{"compound": "BiS4Sb3Te2", "space_group": "Cm, No. 8", "system": "+1% strain applied along the [010] axis", "method": "r2SCAN+D3(BJ)", "cell volume per atom [Å3/atom]": 28}
{"compound": "In2GaAl3P6", "space_group": "C222", "method": "DFT-PBEsol", "cell volume per atom [Å3/atom]": 22}
{"compound": "ordered Si0.5Ge0.5", "space_group": "P3m1, No. 156", "system": "at p = 1.5 GPa", "method": "PET-OMAD-S (machine-learned potential)", "cell volume per atom [Å3/atom]": 21}
{"compound": "NiAs-type barium oxide", "space_group": "P63/mmc, No. 194", "method": "DFT-PBEsol", "cell volume per atom [Å3/atom]": 20}
{"compound": "lead mercury tin sulfide PbHgSnS3", "space_group": "P3m1, No. 156", "method": "vdW-DF2", "cell volume per atom [Å3/atom]": 27}
{"compound": "Ge2SSe3Sn2", "space_group": "R3m, No. 160", "method": "DFT-HSE06", "cell volume per atom [Å3/atom]": 25}
{"compound": "Zn5Se4Te", "space_group": "I-4m2", "method": "HSEsol", "cell volume per atom [Å3/atom]": 23}
{"compound": "niobium pentoxide", "space_group": "C2/m, No. 12", "system": "+3% strain applied along the [001] axis", "expt.": "unstrained Nb2O5 (C2/m): volume 14.64 Å³/atom (diffraction)", "method": "r2SCAN+D3(BJ)", "cell volume per atom [Å3/atom]": 17}
{"compound": "PdAl2 intermetallic", "space_group": "Fm-3m, No. 225", "method": "vdW-DF3-opt1", "cell volume per atom [Å3/atom]": 17}
{"compound": "ordered Al0.25Ga0.75Se2", "space_group": "P1, No. 1", "method": "r2SCAN+D3(BJ)", "cell volume per atom [Å3/atom]": 26}
{"compound": "MgY4Se7", "space_group": "Cm", "method": "DFT-r2SCAN", "cell volume per atom [Å3/atom]": 25}
{"compound": "Cu4KNb2S8Tl", "space_group": "Pm, No. 6", "system": "-1% equibiaxial strain in (100)", "method": "MACE-MPA-0 (machine-learned potential)", "cell volume per atom [Å3/atom]": 24}
{"compound": "calcium mercury fluoride CaHgF4", "space_group": "P4/mmm, No. 123", "method": "DFT-PBEsol", "cell volume per atom [Å3/atom]": 14}
{"compound": "niobium digermanide", "space_group": "I4/mmm, No. 139", "method": "DFT-PBEsol", "cell volume per atom [Å3/atom]": 16}
{"compound": "magnesium scandium boride MgSc2B6", "space_group": "P6/mmm, No. 191", "method": "DFT-r2SCAN", "cell volume per atom [Å3/atom]": 10}
{"compound": "Ni2PtAg3Bi6 intermetallic", "space_group": "R-3, No. 148", "system": "+1% equibiaxial strain in (0001)", "method": "PET-OMAD-S (machine-learned potential)", "cell volume per atom [Å3/atom]": 23}
{"compound": "lead zinc telluride Pb3Zn2Te5", "space_group": "I-4m2, No. 119", "method": "PET-OMat-S (machine-learned potential)", "cell volume per atom [Å3/atom]": 40}
{"compound": "rubidium mercury fluoride RbHgF", "space_group": "P4/nmm, No. 129", "method": "SCAN", "cell volume per atom [Å3/atom]": 26}
{"compound": "AsB2N", "space_group": "P-4m2, No. 115", "system": "at p = 8 GPa", "method": "r2SCAN+D4", "cell volume per atom [Å3/atom]": 9}
{"compound": "Ta2Ag intermetallic", "space_group": "P4/nmm, No. 129", "method": "DFT-HSE06", "cell volume per atom [Å3/atom]": 18}
{"compound": "Be3SeTe4Zn2", "space_group": "R3m, No. 160", "method": "DFT-r2SCAN", "cell volume per atom [Å3/atom]": 24}
{"compound": "ordered Mg0.4Cd0.6O", "space_group": "Imm2, No. 44", "method": "DFT-r2SCAN", "cell volume per atom [Å3/atom]": 14}
{"compound": "lanthanum titanium oxide LaTiO", "space_group": "P4/nmm, No. 129", "method": "DFT-PBEsol", "cell volume per atom [Å3/atom]": 17}
{"compound": "CdI2-type silicon disulfide", "space_group": "P-3m1, No. 164", "expt.": "SiS2 (I-42d): volume 21.34 Å³/atom (diffraction)", "method": "DFT (LDA)", "cell volume per atom [Å3/atom]": 17}
{"compound": "LiZrPdGa intermetallic", "space_group": "F-43m, No. 216", "method": "DFT-r2SCAN", "cell volume per atom [Å3/atom]": 16}
{"compound": "B1 aluminum nitride", "system": "-0.8% strain applied along the [111] axis", "expt.": "unstrained AlN (P63mc): volume 10.43 Å³/atom (diffraction)", "method": "PET-OMAD-S (machine-learned potential)", "cell volume per atom [Å3/atom]": 8}
{"compound": "ZrCo2Sn intermetallic", "space_group": "I4/mmm, No. 139", "expt.": "ZrCo2Sn (Fm-3m): volume 15.13 Å³/atom (diffraction)", "method": "HISS", "cell volume per atom [Å3/atom]": 16}
{"compound": "WPt2Cu", "space_group": "P4/mmm", "system": "+1.5% biaxial strain in the (100) plane", "method": "TM", "cell volume per atom [Å3/atom]": 14}
{"compound": "Ru2Co intermetallic", "space_group": "P-62m, No. 189", "method": "DFT-r2SCAN", "cell volume per atom [Å3/atom]": 12}
{"compound": "MgYPd4", "space_group": "F-43m", "method": "DFT-r2SCAN", "cell volume per atom [Å3/atom]": 18}
{"compound": "Pt2CuAl", "space_group": "P4/mmm", "method": "DFT (LDA)", "cell volume per atom [Å3/atom]": 13}
{"compound": "Ta4Au intermetallic", "space_group": "I4/m, No. 87", "system": "+2% equibiaxial strain in (110)", "method": "HISS", "cell volume per atom [Å3/atom]": 18}